We ran DFT-r2SCAN on Ni2Ag3 (space group I4/mmm) and found that its ΔE_f is 0.15 eV atom⁻¹. We ran SCAN+rVV10 on HfCo2Ga (space group P42/mmc) (remark: doubtful: it includes the strain energy of another functional's geometry) and found that its ΔE_f is -0.40 eV atom⁻¹. We ran DFT-HSE06 on tetragonal GeHg2Te4 (space group I-42m, #121) and found that its length of lattice vector a is 6.494 Å, its cell parameter along the c axis is 11.69 Å, its density is 6.628 g cm⁻³ and its mean nearest-neighbor separation is 2.667 Å. We ran rigid-ion Morse (force field) on spinel GeMg2O4 (under 2.5 GPa) and found that its V/N is 10.2 Å3/atom. Experiment gives GeMg2O4 (Fd-3m) at ambient pressure a volume of 10.01 Å³/atom (diffraction). When orthorhombic GaO4V (space group Pnc2, #30) is calculated with DFT-PBEsol, the total (electronic + ionic) dielectric constant is 28.4. We ran DFT-r2SCAN on rhombohedral Co2In2Ni (space group R3m, #160) and found that its mean density of states in a window of roughly ±0.2 eV centred on E_F is 0.615 states/eV per atom, its spin polarisation in the vicinity of the Fermi level is -56.64 % and its highest spin moment of any atom is 1.850 Bohr magnetons. We ran DFT-PBEsol on tetragonal Pd5SeY (space group P4/mmm, #123) (+3% axial strain in the [001] direction) and found that its V/N is 16.9 Å3/atom. When Cs2CaZn2S4 (space group C2/m) is calculated with DFT-HSE06, the ΔE_f is -1.39 eV atom⁻¹. When L12 Pd3V (under uniaxial strain of +4.5% in the [001] direction, other dimensions fixed) is calculated with MEAM (force field), the strain energy per atom is 22.54 meV/atom and the longitudinal stress in uniaxial tension (+) or compression (−) is 10.55 GPa. We ran rigid-ion Morse (force field) on tetragonal Cu2O2Sr (space group I41/amd, #141) (remark: doubtful: it relaxed to a cell whose proportions differ from the given one's by over 8%) and found that its V/N is 13.7 Å3/atom. We ran DFT-PBEsol on tetragonal Cu2ReZn (space group P4/mmm, #123) and found that its density is 12.45 g cm⁻³, its mean nearest-neighbor separation is 2.573 Å, its length of lattice vector a is 2.573 Å, its cell parameter along the c axis is 7.628 Å and its avg. NN distance at the Re site (12 neighbors) is 2.641 Å. When orthorhombic CoCu2Mo (space group Cmcm, #63) is calculated with DFT-PBEsol, the ΔE_f is 0.22 eV atom⁻¹. When tetragonal ordered Ga0.2Al0.8P0.4As0.6 (space group I-4m2, #119) is calculated with PBEsol+D3(BJ), the V/N is 21.7 Å3/atom. When trigonal Ge2S3Sn4Te3 (space group P3m1, #156) is calculated with PBEsol0, the calculated band-gap energy is 0.62 eV. When orthorhombic IrTa (space group Cmcm, #63) is calculated with DFT-HSE06 (remark: without LO-TO splitting), the highest-frequency Γ mode without LO–TO splitting is 181 cm^-1. We ran DFT-PBEsol on tetragonal IrLa2O5 (space group I4/m, #87) (-0.8% (100) biaxial strain) and found that its mean density of states in a window of roughly ±0.4 eV centred on E_F is 0.563 states/eV per atom, its strain energy per atom is 1.476 meV/atom and its mean in-plane normal stress in the tension-positive convention is -1.998 GPa. We ran SevenNet-l3i5 (machine-learned potential) on orthorhombic BaLa2O4 (space group Cmcm, #63) and found that its V/N is 18.7 Å3/atom. We ran DD-PBE0 on orthorhombic ordered Na3OCl0.5Br0.5 (space group Cmmm, #65) and found that its calculated band-gap energy is 4.82 eV. We ran DFT-HSE06 on triclinic S3Sr2 (space group P-1, #2) and found that its calculated min. direct gap is 2.547 eV. We ran DFT-r2SCAN on triclinic Li4MnO12P3V (space group P1, #1) and found that its θ_D from elastic constants is 569.0 K. When monoclinic NbSe5Ta (space group Pm, #6) is calculated with DFT-PBEsol, the V/N is 27.6 Å3/atom. When PtPd2Te3Se3 (space group R3) is calculated with rev-vdW-DF2, the mean density of states in a window of roughly ±0.2 eV centred on E_F is 0.454 states/eV per atom. We ran B3PW91 on tetragonal Cl5Na2Tl (space group I4mm, #107) and found that its threshold energy for strong absorption (10 per micrometer) is 4.506 eV, its reflectance R at λ = 589 nm is 4.646 %, its index of refraction n for 589 nm light is 1.550, its k (589 nm) is 0.000, its index of refraction n for 193 nm light is 1.817 and its k (193 nm) is 0.644. We ran SevenNet-0 (machine-learned potential) on FeIrPdGa (space group F-43m) (remark: doubtful: the cell is unstable against strain in DFT) and found that its single-crystal elastic constant C11 is 156.8 GPa, its single-crystal elastic constant C12 is 195.8 GPa and its single-crystal elastic constant C44 is 55.99 GPa. We ran MS1 on monoclinic Al5As5InSb (space group Cm, #8) (+0.8% axial strain in the [010] direction) and found that its calculated band-gap energy is 1.46 eV. When rhombohedral AlLaO6ScY (space group R3, #146) (+1.6% (0001) biaxial strain) is calculated with DFT-PBEsol (remark: without LO-TO splitting), the highest-frequency Γ mode without LO–TO splitting is 683 cm^-1. When monoclinic C8H2Cl4O4 (space group C2/m, #12) (under 1.5 GPa) is calculated with r²SCAN+D3(BJ) (remark: doubtful), the CBM effective mass is 2.16 m0. When SrMnIn3 (space group Pm-3m) (+2% uniaxial strain along [001], other dimensions held) is calculated with DFT-r2SCAN, the calculated band-gap energy is 0.00 eV. We ran PET-OMat-S (machine-learned potential) on rhombohedral C2Hf3MoN2 (space group R-3m, #166) and found that its ΔE_f is -1.19 eV atom⁻¹. We ran SevenNet-l3i5 (machine-learned potential) on rhombohedral NaO3Ru (space group R-3c, #167) (remark: not the ground state) and found that its single-crystal elastic constant C44 is 25.26 GPa, its highest zone-center phonon frequency of the computed cell is 636.6 cm^-1, its polycrystalline Poisson's ratio ν (Hill average) is 0.376, its polycrystalline longitudinal sound velocity is 6.222 km/s, its speed of sound (shear waves, polycrystal) is 2.773 km/s and its θ_D from elastic constants is 416.8 K. When Ni4Au3 (space group I4/mmm) (spins ferromagnetic) is calculated with r²SCAN-L (remark: doubtful: it includes the strain energy of another functional's geometry), the ΔE_f is 0.11 eV atom⁻¹. We ran r²SCAN+D3(BJ)-ATM on tetragonal La4PSe3 (space group I4/mmm, #139) (+2.25% (001) biaxial strain, out-of-plane dimension fixed) and found that its mean density of states in a window of roughly ±0.2 eV centred on E_F is 0.517 states/eV per atom.